{"formula": "tetragonal Fe2CsAs2", "sg": "I4/mmm", "case": "spin-restricted", "xc": "r2SCAN+rVV10", "D_calc [g/cm3]": 6.15, "E_coh [eV atom⁻¹]": 3.49, "total DOS at the Fermi energy [per eV per atom]": 1.157}
{"formula": "NdMn2Ge2", "sg": "I4/mmm", "xc": "r²SCAN", "remark": "4f moments left out", "maximum local moment m_max [μ_B]": 3.64, "saturation magnetization [T]": 0.00, "Fermi-level spin polarization magnitude [%]": 0.0, "measured": "ordered moment = 2.7 μB (for Mn, 2 K, neutron diffraction), saturation moment per atom = 1.2 μB (ThCr2Si2 type, powder, 4.2 K, at 20 kOe, Faraday method)"}
{"formula": "cubic IrAgRb2Br6", "sg": "Fm-3m", "xc": "HSE06, on r2SCAN+rVV10's cells", "HSE06 bandgap pressure coefficient dE_g/dP [meV per GPa]": 2.2}
{"formula": "monoclinic tricesium phosphate", "sg": "Cc", "xc": "GGA-PBE", "formation energy [eV atom⁻¹]": -2.11, "measured": "Cs3PO4 (Pnma): formation enthalpy = -2.473 eV/atom (298 K)"}
{"formula": "tetragonal Pt2Ta", "sg": "I4/mmm", "xc": "r²SCAN", "atomic volume [Å³/atom]": 16.1, "measured": "Pt2Ta (Cmcm): volume = 15.90 Å³/atom (diffraction)"}
{"formula": "monoclinic silver chromium thiophosphate", "sg": "P2/c", "xc": "r²SCAN", "maximum local moment m_max [μ_B]": 2.72, "saturation magnetization [T]": 0.00, "E(lowest non-FM order) − E(FM) [meV per magnetic atom]": -26}
{"formula": "CsPbBiBr6", "sg": "P312", "xc": "r2SCAN+rVV10", "net spin moment [μB/atom]": 0.00}
{"formula": "tetragonal MoLiO2", "sg": "I41/amd", "xc": "r2SCAN+U", "D_calc [g/cm3]": 5.65, "signed distance to the hull of all other phases (positive above) [meV atom⁻¹]": -41}
{"formula": "monoclinic AgYSr2Se4", "sg": "C2/m", "xc": "r²SCAN", "computed smallest valence-to-conduction band separation at the same k-point [eV]": 1.74}
{"formula": "ReO3-type scandium trifluoride", "xc": "r²SCAN", "electronic contribution to the dielectric constant from r2SCAN": 2.12}
{"formula": "trigonal Mo2Cs3Br9", "sg": "P-3m1", "xc": "r2SCAN+rVV10", "maximum local moment m_max [μ_B]": 2.10, "saturation magnetization [T]": 0.00, "E(lowest non-FM order) − E(FM) [meV per magnetic atom]": -37.5}
{"formula": "monoclinic FeAs2O7", "sg": "C2", "xc": "r2SCAN+U", "D_calc [g/cm3]": 4.31, "signed distance to the hull of all other phases (positive above) [meV atom⁻¹]": 117, "total DOS at the Fermi energy [per eV per atom]": 0.18}
{"formula": "Nb2Mn4FeB2", "sg": "Pmmn", "xc": "r²SCAN", "atomic volume [Å³/atom]": 12.8}
{"formula": "NiPtGe", "sg": "P-62m", "xc": "r²SCAN", "formation energy [eV atom⁻¹]": -0.34}
{"formula": "tetragonal RhK3O4", "sg": "I-42m", "xc": "r²SCAN", "D_calc [g/cm3]": 3.05, "signed distance to the hull of all other phases (positive above) [meV atom⁻¹]": 105, "E_coh [eV atom⁻¹]": 3.61}
{"formula": "orthorhombic HgPd", "sg": "Cmcm", "xc": "r²SCAN", "formation energy [eV atom⁻¹]": -0.17, "measured": "HgPd (P4/mmm): formation enthalpy = -11.3 kcal/mol"}
{"formula": "Fe7PdN", "sg": "I-4m2", "xc": "r²SCAN", "formation energy [eV atom⁻¹]": -0.03}
{"formula": "cubic Fe9Ti3Si4", "sg": "Pm-3m", "xc": "r²SCAN", "D_calc [g/cm3]": 7.10, "signed distance to the hull of all other phases (positive above) [meV atom⁻¹]": 41, "E_coh [eV atom⁻¹]": 5.07, "total DOS at the Fermi energy [per eV per atom]": 0.16}
{"formula": "Al2VBO6", "sg": "Pnma", "xc": "r2SCAN+U", "atomic volume [Å³/atom]": 8.7}
{"formula": "Ca4Bi2O7", "sg": "P2", "xc": "r²SCAN", "atomic volume [Å³/atom]": 16.2}
{"formula": "ZrTi2", "sg": "P6/mmm", "xc": "r²SCAN", "maximum local moment m_max [μ_B]": 0.13, "Fermi-level spin polarization magnitude [%]": 2}
{"formula": "Rh3Ge", "sg": "Pm-3m", "xc": "GGA-PBE", "formation energy [eV atom⁻¹]": -0.20}
{"formula": "TiNi4As2", "sg": "P42/mnm", "xc": "r²SCAN", "formation energy [eV atom⁻¹]": -0.43}
{"formula": "hexagonal Al3ZnNi2Sc3", "sg": "P-62m", "xc": "r²SCAN", "D_calc [g/cm3]": 4.52, "signed distance to the hull of all other phases (positive above) [meV atom⁻¹]": 58, "E_coh [eV atom⁻¹]": 4.29, "total DOS at the Fermi energy [per eV per atom]": 0.39}